Computed values

Task: estimate the PET-MAD-S 1.6 (machine-learned potential) result for In5GaSb6 in P31m.
Answer: formation energy -0.22 eV per atom

Task: estimate the PBEsol+D3 result for Au2CdSiSe2Te2 in C2 (remark: doubtful: it includes the strain energy of another functional's geometry).
Answer: formation energy -0.12 eV per atom

Q: What does DFT-LDA give for Cd2Hf3Ru in #123?
A: The formation energy is -0.26 eV per atom.

Task: estimate the GGA-PBEsol result for AlCdInSe4 in #82.
Answer: formation energy -0.66 eV per atom

Task: estimate the GGA-PBEsol result for AlCaGaS4 in #125.
Answer: formation energy -1.29 eV per atom

Task: estimate the MACE-MPA-0 (machine-learned potential) result for C3GeSi3Sn5 in #8.
Answer: formation energy 0.56 eV per atom

Task: estimate the TM result for Cs2CuPbF6 in Fm-3m.
Answer: formation energy -2.39 eV per atom

Task: estimate the PET-OMat-S (machine-learned potential) result for CaGaSrZn in #38 (remark: doubtful: it relaxed to a cell whose proportions differ from the given one's by over 8%).
Answer: formation energy -0.31 eV per atom

Q: What does HSE give for Ga2NbRh3 in #123?
A: The formation energy is -0.86 eV per atom.

Task: estimate the WC result for RuTa3W2 in #123 (remark: doubtful: it includes the strain energy of another functional's geometry).
Answer: formation energy -0.22 eV per atom

Task: estimate the TM result for YMn2SiP in I4mm.
Answer: formation energy -0.91 eV per atom

Q: What does GGA-PBEsol give for Zr2Ir2BiSb in P-4m2?
A: The formation energy is -0.81 eV per atom.

Q: What does rev-vdW-DF2 give for InSnTe in #166 (remark: doubtful: it includes the strain energy of another functional's geometry)?
A: The formation energy is -0.17 eV per atom.

Task: estimate the HSE result for Rh7Sn in Fm-3m.
Answer: formation energy -0.20 eV per atom

Task: estimate the vdW-DF-cx result for C6Ca3Mg in #6 (remark: doubtful: it includes the strain energy of another functional's geometry).
Answer: formation energy -0.01 eV per atom

Task: estimate the DFT-LDA result for BaCu2O2 in #141.
Answer: formation energy -1.52 eV per atom

Task: estimate the r²SCAN result for B2InLuO6 in #148.
Answer: formation energy -2.81 eV per atom

Q: What does GGA-PBEsol give for Au2Si in #36?
A: The formation energy is -0.01 eV per atom.

Q: What does TPSS give for Zr2CuB2 in Cmmm (remark: doubtful: it includes the strain energy of another functional's geometry)?
A: The formation energy is -0.64 eV per atom.

In the lab, PtAs2 (Pa-3) shows a formation enthalpy of -176 kJ/mol (give or take 0.051, at 298 K, from decomposition pressures by torsion effusion).
Task: estimate the LAK result for PtAs2 in C2/c.
Answer: formation energy -0.49 eV per atom

Task: estimate the PBEsol+D3(BJ) result for BiInS3 in #36.
Answer: formation energy -0.55 eV per atom

Q: What does HSE give for Hg6SeTe5 in P-4m2 (remark: doubtful: it includes the strain energy of another functional's geometry)?
A: The formation energy is -0.27 eV per atom.

Task: estimate the r2SCAN+D3(BJ) result for AlBr3Cs2F3Na in #42.
Answer: formation energy -2.64 eV per atom

Task: estimate the DFT-LDA result for TiNb3Co4Ni2Al2 in Cm (remark: doubtful: it includes the strain energy of another functional's geometry).
Answer: formation energy -0.33 eV per atom